When ordered WTe1.5S0.5 in #8 is calculated with r2SCAN+rVV10, the lattice constant a is 11.92 Å, the lattice constant b is 6.873 Å, the lattice constant c is 8.145 Å, the density is 8.829 g/cm³, the mean distance to the nearest neighbour is 2.564 Å and the β of the conventional cell is 118.1 °. When Ge substituting for Si (next to 6 Ni, 1 Pt and 6 Si) in PtNi3Si4 in R3 (6.25% Ge) is calculated with LDA, the lattice constant a is 6.507 Å, the lattice constant c is 7.807 Å, the mean distance from the doped site to its 13 nearest neighbours is 2.693 Å and the change in volume per atom is 0.814 %. We ran PBE on the S_N defect (next to 4 Ge) in ordered Sn0.5Ge2.5N4 in #166 (1 in 16) and found that its lattice constant a is 6.039 Å, its lattice constant c is 15.19 Å, its mean distance from the doped site to its 4 nearest neighbours is 2.347 Å and its change in volume per atom is 5.415 %. When GaAlPSb in #156 is calculated with PBE, the lattice constant a is 4.124 Å and the lattice constant c is 6.815 Å. When CrVO3 in #161 is calculated with r2SCAN, the lattice constant a is 4.961 Å and the lattice constant c is 13.80 Å. We ran PBE on the S_N defect in Ti3CN2 in #164 (1 in 8) and found that its lattice constant a is 3.072 Å, its lattice constant c is 7.517 Å, its mean distance from the doped site to its 6 nearest neighbours is 2.348 Å and its change in volume per atom is 4.694 %. When ordered MoSe0.75Te1.25 in #8 is calculated with rVV10, the lattice constant a is 28.48 Å, the lattice constant b is 3.507 Å and the lattice constant c is 6.067 Å. When PtNiZn2 in #47 is calculated with PBEsol, the lattice constant a is 2.777 Å, the lattice constant b is 3.353 Å, the lattice constant c is 5.489 Å, the density is 12.49 g/cm³, the mean distance to the nearest neighbour is 2.550 Å and the shortest distance between two atoms is 2.526 Å. We ran PBEsol on the Ge_P defect (next to 1 Al and 3 In) in InAlPAs in #160 (1 in 8) and found that its lattice constant a is 4.079 Å, its lattice constant c is 40.41 Å, its mean distance from the doped site to its 4 nearest neighbours is 2.530 Å and its change in volume per atom is 0.685 %. We ran PBEsol on the Al_Si defect (site 2 of 2) in HfSnSi2O8 in #119 (1 in 6) and found that its lattice constant a is 6.562 Å, its lattice constant c is 6.057 Å, its mean distance from the doped site to its 4 nearest neighbours is 1.733 Å and its change in volume per atom is 1.353 %. We ran PBEsol on the Pb_Ga defect (site 3 of 4) in Ga4Al3As7 in #8 (1 in 12) and found that its lattice constant a is 7.016 Å, its lattice constant b is 4.049 Å, its lattice constant c is 23.26 Å, its mean distance from the doped site to its 4 nearest neighbours is 2.731 Å and its change in volume per atom is 2.116 %. When the P_O defect in nickel oxide in #166 (1 in 14) is calculated with PBEsol, the lattice constant a is 2.953 Å, the lattice constant c is 7.153 Å, the mean distance from the doped site to its 6 nearest neighbours is 2.133 Å and the change in volume per atom is 2.978 %. We ran r2SCAN on Se substituting for Br in Be2YN2Br in P-6m2 (1 in 4) and found that its lattice constant a is 3.108 Å, its lattice constant c is 8.845 Å, its mean distance from the doped site to its 2 nearest neighbours is 2.203 Å and its change in volume per atom is -1.462 %. We ran PBEsol on osmium sesquisilicide in #60 and found that its lattice constant a is 11.15 Å, its lattice constant b is 8.971 Å and its lattice constant c is 5.582 Å. In the lab, it shows a = 11.094, b = 8.927, c = 5.551 Å (diffraction, on the paper's own axes). We ran PBEsol on ordered PtGe0.5Si0.5 in #51 and found that its lattice constant a is 4.898 Å, its lattice constant b is 4.901 Å, its lattice constant c is 5.018 Å, its density is 13.53 g/cm³, its mean distance to the nearest neighbour is 2.489 Å and its shortest distance between two atoms is 2.485 Å. When cobalt ditelluride in #58 is calculated with PBEsol, the lattice constant a is 5.261 Å, the lattice constant b is 6.190 Å, the lattice constant c is 3.861 Å, the density is 8.297 g/cm³, the mean distance to the nearest neighbour is 2.537 Å and the shortest distance between two atoms is 2.537 Å. Measurements on it find a = 5.318, b = 6.319 Å (orthorhombic marcasite, single crystal, 293 K, Pnnm setting, single-crystal X-ray diffraction, on the paper's own axes) and a density of 8 g/cm³ (marcasite, from X-ray cell).